Calculated properties

the study of a defect (r2SCAN+rVV10, against HSE06's band edges, with one trapped carrier's self-interaction removed) gives N on O's site in Lu2O2Se in P-3m1 a defect formation energy at mid-gap under the most favorable growth conditions of 0.26 eV.
r2SCAN+U predicts that Co7 Cs16 Li16 O32 S1 in #1 has a volume per atom of 16.6 A^3/atom.
As measured, AgGaSe2 (I-42d) has a density of 5.84 g/cm³ (chalcopyrite, X-ray) and a cohesive energy of 3.651 eV per atom (mass spectrometry). r2SCAN+rVV10 predicts that chalcopyrite AgGaSe2 in I-42d has a density ρ of 5.69 g/cm³, an energy relative to competing phases of -28 meV atom⁻¹ and a cohesive energy of 3.42 eV per atom.
r2SCAN+rVV10 gives NiPdF8 in C2 a formation energy per atom of -1.51 eV per atom.
r²SCAN gives MgCu in Pm-3m a net magnetization of 0.00 μB per atom.
r²SCAN gives SnMoO3 in R-3 a formation energy per atom of -1.71 eV per atom.
the study of doping limits (r2SCAN, against HSE06's band edges) gives Rb3InSb2 in Ibam an E_CBM − E_pin for n-type doping of -0.24 eV.
r²SCAN predicts that Li1 Ni1 Sr1 in #189 has a density ρ of 3.75 g/cm³, a cohesive energy of 2.49 eV per atom and an electronic DOS g(E_F) of 0.615 per eV per atom.
Measurements on Ca1 Li1 Mg1 N3 Si1 (C2/m) find a band gap of 4.6 eV (powder, doped, UV/vis reflectance edge). HSE gives Ca1 Li1 Mg1 N3 Si1 in #12 a theoretical E_g of 4.20 eV.
r2SCAN+rVV10, against HSE06's band edges predicts that B substituting for C in C3 F4 in #60 has a depth of the defect's deepest level from the nearer band edge of 3.27 eV, a defect donor level below the conduction band edge of 3.61 eV, an acceptor ionization energy ΔE_A from the valence band edge of 3.38 eV, a classical capture barrier of 1.55 eV and a peak position of the acceptor luminescence band of 2.43 eV.
r²SCAN predicts that La5 Pd3 in #140 has a density ρ of 7.51 g/cm³, an energy relative to competing phases of 77 meV atom⁻¹, a cohesive energy of 4.57 eV per atom and an electronic DOS g(E_F) of 1.20 per eV per atom.
r²SCAN predicts that As2 Rh2 Tl1 in #38 has an elongation of the equilibrium morphology of 1.05, an equilibrium crystal shape (ECS) flatness of 5.93, a surface area fraction of the dominant form on the equilibrium crystal shape of 73 %, a mean specific surface energy of the Wulff polyhedron of 0.32 J/m^2, an energy of formation for a particle 5 nanometres in size of -0.300 eV per atom and a sphericity of the equilibrium crystal shape of 0.58.
r²SCAN gives the (1 1 2) Co1 P1 V1 surface in #62 a surface formation energy of 2.26 J/m^2.
r²SCAN gives Al1 N6 Si1 Ti3 in #11 a net magnetization of 0.00 μB per atom.
a fit to the RPA's screening (on r2SCAN's bands) gives Ag2 Cs1 I3 in #4 a screening wavenumber of 1.20 Å⁻¹.
r²SCAN gives K3Sc3PoSe5 in P21/m a formation energy per atom of -1.76 eV per atom.